Simulation summary

Within r2SCAN, trirutile MgBi2O6 is found to have a cell parameter a of 4.846 Å and a c of 9.777 Å. Measurements on it find a = 4.826, c = 9.719 Å (powder).

A V_Au^{0} center (next to 4 O) in monoclinic AuO in C2/c (32-atom host supercell) was studied in r2SCAN, where its density of states N(E) averaged over approximately E_F ± 0.4 eV equals 0.295 states/eV per atom.

Within PBEsol, the (110) orthorhombic LaIrAl2 surface in Cmcm (7.8 Å slab) is found to have a specific surface energy of 1.56 J/m2.

Se substituting for Te (site 1 of 2) in InSbTe2 in R3m (1 in 14) was studied in WC, where its computed energy gap between occupied and unoccupied states equals 0.175 eV.

An In_Ga center in tetragonal LaRh2GaGe in I4mm (1-in-5 replacement) was studied in PET-OMat-S (machine-learned potential), where its ΔE_sub equals 0.93 eV.

A neutral Sn-on-Fe antisite in FeCoSn4 in I422 (24-atom cell) was studied in BEEF-vdW, where its density of states N(E) averaged over approximately E_F ± 0.4 eV equals 0.731 states/eV per atom, its spin polarization P close to the Fermi level equals -22.61 % and its largest single-site spin moment (m_max) equals 2.008 Bohr magnetons.

Within PBEsol, orthorhombic BaPbTi2O6 in Pmm2 is found to have an atomic volume of 12.5 A^3/atom.

the (100) orthorhombic ZrIrSi surface in Pnma (9.8 Å slab) was studied in r2SCAN+SOC (remark: doubtful: it includes the strain energy of another functional's geometry), where its specific surface energy equals 2.61 J/m2.

A V_Ge^{0} center (site 2 of 8) in triclinic ordered Sn0.4375Si0.0625Ge0.5 in P1 (32-atom cell, chemical potentials of the pure elements) was studied in HSE06 (remark: doubtful: it includes the strain energy of another functional's geometry), where its formation energy E_f equals 1.30 eV.

Within r2SCAN, a La_Ca center in tetragonal CaGa4 in I4/mmm (1-in-9 replacement) (remark: doubtful: two programs disagree under PBEsol) is found to have a c of 10.60 Å.

the (100) tetragonal Fe2CoPt surface in I-4m2 (7.2 Å slab) was studied in r2SCAN, where its total magnetic moment per atom equals 2.12 μB/atom.

A V_Hf^{0} center in tetragonal ordered Hf0.5Zr0.5NbSn in I4mm (30-atom cell, chemical potentials of the pure elements) was studied in PBEsol, where its formation energy E_f equals 2.72 eV.

tetragonal MoFe2Pt3 in P4/mmm was studied in PBEsol, where its formation energy per atom equals -0.24 eV/atom.

Within r2SCAN+SOC, the (10-10) hexagonal SrMgAl4 surface in P6/mmm (4.0 Å slab) (remark: doubtful) is found to have a density of states N(E) averaged over approximately E_F ± 0.2 eV of 0.374 states/eV per atom.

LiCd2ScTe4 in Fmm2 was studied in PBEsol, where its c equals 12.75 Å, its ρ equals 4.900 g/cm3, its average distance from each atom to its closest neighbor equals 2.763 Å and its avg. distance from Cd to its 4 NNs equals 2.819 Å.

Within PBEsol, triclinic InGa3Al2AsSb5 in P1 is found to have a computed band gap of 0.22 eV.

Within HSE06, tetragonal ordered Zr0.5Ti0.5IrCoZn in P-4m2 (remark: doubtful: the average over energy may be far from the value at the Fermi level itself, and can even change the other way) is found to have a density of states N(E) averaged over approximately E_F ± 0.4 eV of 0.138 states/eV per atom.

Sc2ZrCo3 in P4/mmm was studied in r2SCAN, where its density of states N(E) averaged over approximately E_F ± 0.4 eV equals 0.405 states/eV per atom, its spin polarization P close to the Fermi level equals 36.29 %, its isotropic shear modulus μ (Hill approximation) equals 67.68 GPa, its E_VRH equals 169.1 GPa, its C11 equals 213.8 GPa and its C12 equals 65.96 GPa.

the (010) orthorhombic Nb2WRuO8 surface in Cmmm (3.4 Å slab) was studied in PBEsol (remark: doubtful: a missing or small moment may come from starting with too little spin, or none), where its work function Φ equals 6.47 eV.

Within DD-PBE0, B substituting for Ge in Sr3GeO5 in I4/mcm (1 in 4) is found to have a computed largest energy gap near the Fermi level of 5.006 eV, a computed energy gap between occupied and unoccupied states of 0.000 eV, a net μ_spin per cell of 1 Bohr magnetons and a largest single-site spin moment (m_max) of 0.163 Bohr magnetons.

cubic HfSi (hafnium monosilicide) in Fm-3m was studied in LDA, where its bulk modulus equals 136 GPa.

A sheet of ZrPtSe2Te2 in Cm (2 layers) was studied in HSE06+D3(BJ), where its computed band gap equals 0.53 eV.

Within LDA, a K_Zr center in c-zirconium(IV) nitride (1-in-12 replacement) (remark: doubtful: it includes the strain energy of another functional's geometry) is found to have a ΔE_sub of 7.01 eV.

A Ge_In center (site 3 of 3) in rhombohedral In7Te10 in R32 (1-in-14 replacement) was studied in r2SCAN, where its net μ_spin per cell equals 1 Bohr magnetons and its largest single-site spin moment (m_max) equals 0.146 Bohr magnetons.

trigonal KLi2LuSb2 in P-3m1 was studied in r2SCAN+rVV10+SOC, where its average electron effective mass equals 0.57 m_e.

hexagonal YSi2 (yttrium disilicide) in P6/mmm was studied in r2SCAN, where its cell parameter a equals 4.079 Å and its c equals 3.982 Å. Experiment gives it a = 3.83, c = 4.14 Å (diffraction).

the (001) tetragonal TaTi2O6 surface in P42/mnm (13.4 Å slab) was studied in r2SCAN, where its average distance from each atom to its closest neighbor equals 1.933 Å, its slab thickness d between the centres of the outermost atoms equals 11.91 Å and its shortest interatomic distance d_min equals 1.876 Å.

Within HSE06, the (100) tetragonal Ta2Nb surface in I4/mmm (6.6 Å slab) is found to have a density of states N(E) averaged over approximately E_F ± 0.2 eV of 0.891 states/eV per atom.

Within PBEsol, a neutral Sc-on-Y antisite (site 4 of 4) in Y6ScAlN8 in P2/m (32-atom cell, from the pure elements) is found to have a formation energy E_f of -0.17 eV.

Within r2SCAN, a Re_Cd center in sphalerite-type cadmium telluride (1-in-16 replacement) is found to have a computed energy gap between occupied and unoccupied states of 0.000 eV.

Within HSE06, monoclinic ordered Ga0.4Al0.6Sb0.8P0.2 in Cm is found to have a computed band gap of 1.21 eV.

A H_i^{0} center in monoclinic VMo2NbS8 in Cm (24-atom cell, chemical potentials of the pure elements) was studied in BEEF-vdW (remark: doubtful: it includes the strain energy of another functional's geometry), where its formation energy E_f equals 0.05 eV.